Calculated properties

According to PBEsol, HfWO5 [Pm, no. 6] (+2.4% uniaxial strain along [001]) has a computed minimum direct band gap of 0.805 eV.

At the PBE0 level, InAlPAs [P3m1] shows a computed minimum direct band gap of 2.259 eV.

At the HSE06@PBE level, rubidium bromide [Fm-3m, no. 225] (on the lattice of RbI) shows a computed minimum direct band gap of 4.938 eV. Experiment gives unstrained RbBr (rock salt, Fm-3m) a band gap of 7.2 eV (mostly low-temperature values).

At the PBE+U level, half-Heusler LuNiSb shows a computed minimum direct band gap of 1.158 eV.

At the HSE06@PBE level, cubic boron phosphide shows a computed minimum direct band gap of 4.306 eV. Measurements on BP (F-43m) find a smallest direct gap of 4.25 eV (film, photo- and electroreflectance).

At the WC level, a freestanding sheet of hafnium diselenide shows a computed minimum direct band gap of 1.433 eV.

According to PBE, aluminium niobate [P-4m2, no. 115] has a computed minimum direct band gap of 2.282 eV.

At the PBE+D3(BJ) level, Sb2SSeTe [R3m, no. 160] shows a computed minimum direct band gap of 0.483 eV.

According to GW (G₀W₀@PBE), Ba2ZrTiO6 [Fm-3m, no. 225] (at 10 GPa) has a computed minimum direct band gap of 3.868 eV.

According to HSE06@PBE, Cs2Pb2Cl3Br3 [Pmmm, no. 47] (+0.8% uniaxial strain along [010]) has a computed minimum direct band gap of 2.074 eV. In the lab, unstrained CsPbBr1.5Cl1.5 (alloy, Pnma) shows a band gap of 2.6 eV (diffuse reflectance).

At the HSEsol level, Sn3SSe5 [P3m1, no. 156] shows a computed minimum direct band gap of 1.407 eV. As measured, Sn3SSe5 (alloy, P-3m1) has an optical gap of 1.41 eV (300 K, piezoreflectance).

At the GFN1-xTB (tight binding) level, ordered Ge0.25Si0.75C [P3m1, no. 156] (+1.5% uniaxial strain along [0001], other dimensions held) shows a computed minimum direct band gap of 3.392 eV.

According to PBEsol, ordered Hf0.75Zr0.25O2 [Amm2, no. 38] (+1.6% biaxial strain in the (100) plane, other dimensions held) has a computed minimum direct band gap of 4.445 eV.

At the PBEsol level, trigonal Te [P3121] (+1.2% uniaxial strain along [1-100]) (remark: doubtful: the gap is so narrow that the bands may be crossed or inverted) shows a computed minimum direct band gap of 0.030 eV. Experiment gives unstrained Te (P3121) a band gap of 0.33 eV (0 K).

According to GW (G₀W₀@PBE), sphalerite zinc telluride has a computed minimum direct band gap of 2.270 eV. In the lab, it shows a band gap of 2.39 eV (2 K).

At the HSE06 level, YF3 [Pm-3m] shows a computed minimum direct band gap of 9.643 eV.